DFT results

| compound | space group | system | theory | remark | result | measured |
|---|---|---|---|---|---|---|
| B1 LiCl | - | - | DFT (PBEsol) | - | mean atomic volume 16.2 Å3/atom | volume = 17.00 Å³/atom (diffraction) |
| B2AlAsSb2 | P3m1, No. 156 | V_Al^{×}, 24-atom supercell | DFT (PBEsol) | - | theoretical max. energy gap near EF 0.290 eV; theoretical HOMO-LUMO gap 0.000 eV | - |
| Pd2LiBi | P4/mmm, No. 123 | - | PET-OMat-S (machine-learned potential) | - | bulk modulus K 85 GPa | - |
| InLiO | P4/mmm, No. 123 | - | DFT (PBE) | - | mean density of states in a window of roughly ±0.4 eV centred on EF 0.160 states/eV per atom | - |
| Tl2Te5 | I4/m, No. 87 | - | MACE-MPA-0 (machine-learned potential) | - | mean atomic volume 35.1 Å3/atom | - |
| CsCl-type HfCo | - | (110)-oriented surface, 4.4 Å thick film | DFT (PBEsol) | - | γ_surf 1.77 J/m^2 | - |
| A-type Y2O3 | P-3m1 | (0001) surface, 5.8 Å film | BLYP | - | γ_surf 0.64 J/m^2 | Y2O3 (cubic, Ia-3): mean surface energy = 1.66 J/m² (surface enthalpy) |
| InSn | P63/mmc, No. 194 | - | DFT (PBEsol) | - | theoretical energy band gap 0.00 eV | InSn (phase not stated): band gap = 0 eV (a metal, no gap) |
| ordered LiSbSe1.5S0.5 | Pm, No. 6 | - | PET-OMat-S (machine-learned potential) | - | enthalpy of formation -0.62 eV atom⁻¹ | - |
| NbWS2Se2 | P-6m2 | P substituting for S, 1 in 8 | rev-vdW-DF2 | - | lattice parameter a 3.306 angstrom; unit-cell edge length c 12.53 angstrom; doped-site bond distance d_avg, averaged over the 3 nearest neighbours 2.453 angstrom; relative change in mean atomic volume -0.528 % | - |
| MoSSe | P63mc, No. 186 | atomically thin sheet, N = 3 layers | PBE+D3(BJ) | - | theoretical energy band gap 0.23 eV | MoSSe (Janus 1H monolayer, P3m1): optical gap = 1.75 eV (monolayer, 77 K, photoluminescence) |
| In4NAs3 | R3m, No. 160 | - | PET-OMAD-S (machine-learned potential) | - | mean atomic volume 24.8 Å3/atom | - |
| ordered TlBr0.75Cl0.25 | Pm-3m, No. 221 | - | DFT (PBE) | doubtful: it includes the strain energy of another functional's geometry | enthalpy of formation -0.95 eV atom⁻¹ | - |
| SiGe2N4 | I-42d | - | MACE-MPA-0 (machine-learned potential) | - | ΔE_mix vs. I-43d Si3N4 and I-43d Ge3N4 4.955 meV atom⁻¹ | - |
| TiTa2Co9 | Cmmm, No. 65 | - | DFT (PBE) | - | enthalpy of formation -0.24 eV atom⁻¹ | - |
| Si7C | P-43m, No. 215 | V_Si^{×} (next to 1 C), 32-atom supercell | DFT (PBE) | - | displacement d_max of the most displaced host atom 0.413 angstrom | - |
| ordered Hf0.25Zr0.5Ti0.25S2 | Amm2, No. 38 | atomically thin sheet, N = 2 layers | optB86b-vdW | doubtful | E_vac − E_VBM 6.52 eV | - |
| InSe | Pnnm, No. 58 | (001)-oriented surface, 8.3 Å thick film | DFT (PBEsol) | - | γ_surf 0.28 J/m^2 | - |
| BaSi2 | P6/mmm, No. 191 | (11-20)-oriented surface, 8.2 Å thick film | DFT (PBEsol) | - | mean density of states in a window of roughly ±0.2 eV centred on EF 0.394 states/eV per atom | - |
| Ni3Ga4 | C2/m, No. 12 | (001)-oriented surface, 4.6 Å thick film | DFT (PBE) | doubtful: it includes the strain energy of another functional's geometry | γ_surf 1.08 J/m^2 | - |
| Pt2Si3 | P63/mmc, No. 194 | (0001)-oriented surface, 12.0 Å thick film | PET-OMAD-S (machine-learned potential) | - | γ_surf 1.30 J/m^2 | - |
| Ga12SbTe8Se3 | P31m, No. 157 | intermediate defect pair | PBE+D3 | - | theoretical HOMO-LUMO gap 0.000 eV | - |
| ordered W0.8Mo0.2 | - | (100)-oriented film, roughly 13 Å in thickness, a {211} face of the cubic parent, outermost tungsten substituted with ruthenium | DFT (PBE) | - | mean density of states in a window of roughly ±0.2 eV centred on EF 0.924 states/eV per atom | - |
| NbSbO5 | Cc | - | DFT (PBE) | - | lattice parameter a 13.08 angstrom; b 4.882 angstrom; unit-cell edge length c 5.509 angstrom; ρ 5.710 g cm⁻³; mean distance to the closest neighbouring atom 1.924 angstrom; interaxial angle β in the conventional cell 103.0 ° | - |
| ordered LiTa0.5Nb0.5O3 | R3, No. 146 | - | r2SCAN meta-GGA | - | bulk modulus K 125 GPa | - |
| quaternary Heusler VFeCoAl | - | (110)-oriented surface, 4.0 Å thick film | r2SCAN meta-GGA | doubtful: it includes the strain energy of another functional's geometry | γ_surf 2.47 J/m^2 | - |
| zinc-blende GeC | F-43m | - | DFT-LDA | - | bulk modulus K 197 GPa | - |
| IrCo2Ni | - | (100)-oriented film, ~10 Å slab cut parallel to {100} of the tetragonal parent structure, with Pt occupying the outermost Co sites | r2SCAN meta-GGA | doubtful | WF 4.91 eV | - |
| Al5BN6 | P-62m, No. 189 | - | PBE0@PBE | - | theoretical energy band gap 4.00 eV | - |
| ordered ScAl0.5Ga0.5O3 | R3, No. 146 | - | DFT (PBE) | - | mean atomic volume 10.6 Å3/atom | - |
| NiIn2 | I4/mcm, No. 140 | - | r2SCAN meta-GGA | - | theoretical energy band gap 0.00 eV | - |
| ordered Mg0.5Zn0.5O | C2/m, No. 12 | (010)-oriented surface, 6.0 Å thick film | HSEsol | - | E_vac − E_CBM 3.23 eV | - |